crystal; space group; system; method; calculated widest gap near the Fermi level [eV]; calculated gap between filled and empty levels [eV]; measured
Zn5SSe3Te; Imm2, No. 44; Va(Se)[0] center (site 2 of 3), 30 atoms/cell; HSE06@PBE; 2.108; 2.108; -
GeSn3O8; P2/m, No. 10; -; PBE; 0.981; 0.981; -
MgZnO2; P3m1, No. 156; Zn(Mg)[0] center, biaxial ε_∥ = -1.5% on (0001), 36 atoms/cell; HSE06@PBE; 3.508; 3.508; MgZnO2 (alloy, P63mc): band gap = 4.5 eV (film)
perovskite barium zirconium sulfide; -; Va(Zr)[0] center, 40 atoms/cell; HSE06@PBE; 1.865; 1.865; undoped BaZrS3 (perovskite, Pnma): band gap = 1.73 eV (direct, UV-Vis and photoluminescence)